Simulation summary

| Compound | Symmetry | System | Method | Remark | Result | expt. |
|---|---|---|---|---|---|---|
| monoclinic Ti₂NiSi₂ | C2/m, No. 12 | - | r²SCAN | - | total magnetic moment per atom 0.00 μB per atom | - |
| tetragonal ZrNi₂ZnAl₄ | I4/mmm, No. 139 | - | the RPA on formation and cohesion (on r2SCAN's orbitals) | - | E_coh (RPA) 4.10 eV per atom | - |
| ZrCu2P2 | P-3m1 | (10-11) surface | learned potential, on a structure that it relaxed and DFT didn't | - | MLIP adsorption energy of H (MLIP-relaxed structure, no DFT relaxation) 0.71 eV; MLIP adsorption energy of S (MLIP-relaxed structure, no DFT relaxation) -0.44 eV; ΔΔE_ads(H − S) with both relaxation and energies from a machine-learning interatomic potential and no DFT relaxation 1.15 eV | - |
| hexagonal Sc₂Tc₃Fe | P6₃/mmc, No. 194 | - | r2SCAN+DMFT at 600 K with a fixed double counting | - | proportion of states on the magnetic ions at the poorer edge of the DMFT band gap, defined as 0 if the gap is absent or set by a broad band 0.00 % | - |
| cubic Fe₃Sn | Pm3̄m, No. 221 | - | r²SCAN | - | maximum local moment m_max 2.81 μB; μ0M 1.65 T; magnitude of the spin polarization at the Fermi level 14 % | Fe3Sn (P63/mmc): ordered moment = 2.2 μB (for Fe, saturation magnetisation), saturation magnetisation = 1.48 T (300 K) |
| Fe6Al5Ge | P2/m | - | r2SCAN+DMFT at 600 K with a fixed double counting | - | proportion of states on the magnetic ions at the poorer edge of the DMFT band gap, defined as 0 if the gap is absent or set by a broad band 0.00 % | - |
| monoclinic Sr₂(O₂)F₂ | C2/m, No. 12 | - | derived from diffusion Monte Carlo on cohesion (with LDA's fixed nodes) and from the RPA on formation and cohesion (on r2SCAN's orbitals) | - | RPA underestimation of the cohesive energy 0.20 eV per atom | - |
| AgPS3 | C2/m | (110) surface | r2SCAN+rVV10 | - | VBM depth below vacuum 6.00 eV | - |
| tetragonal Li₂BeI₄(123) | I4̄, No. 82 | - | r2SCAN+rVV10 | - | surface energy per unit area 0.29 J m-2 | - |
| orthorhombic SiSe₂(210) | - | - | r2SCAN+rVV10 | - | surface energy per unit area 0.13 J m-2 | - |
| orthorhombic Y₂Co₃Al₉(110) | Cmcm, No. 63 | no spin | r²SCAN | - | surface energy per unit area 1.68 J m-2 | - |
| BaCaF4 | Cmc21 | - | r²SCAN | - | density 3.98 g/cc; E_hull (compound itself excluded from the hull) 71 meV atom⁻¹; E_coh 5.42 eV per atom | - |
| triclinic Fe₇Al₁₂ | P1̄, No. 2 | - | r²SCAN | not an altermagnet | spin polarisation of the current along its most favourable direction 0.00 %; maximum altermagnetic spin splitting 0.00 eV; average altermagnetic spin splitting 0.000 eV | - |
| monoclinic VP₂ | C2/m, No. 12 | - | r2SCAN, at 300 K with vibrations | - | vibrationally corrected r²SCAN volume at 300 K 13.75 Å3/atom | - |
| tetragonal BaNi₂P₂ | I4/mmm, No. 139 | - | r²SCAN | - | bulk elastic modulus 81 GPa | - |
| ZnAl2Te4 | I-4 | - | HSE06 | - | calculated VBM–CBM gap 2.45 eV | - |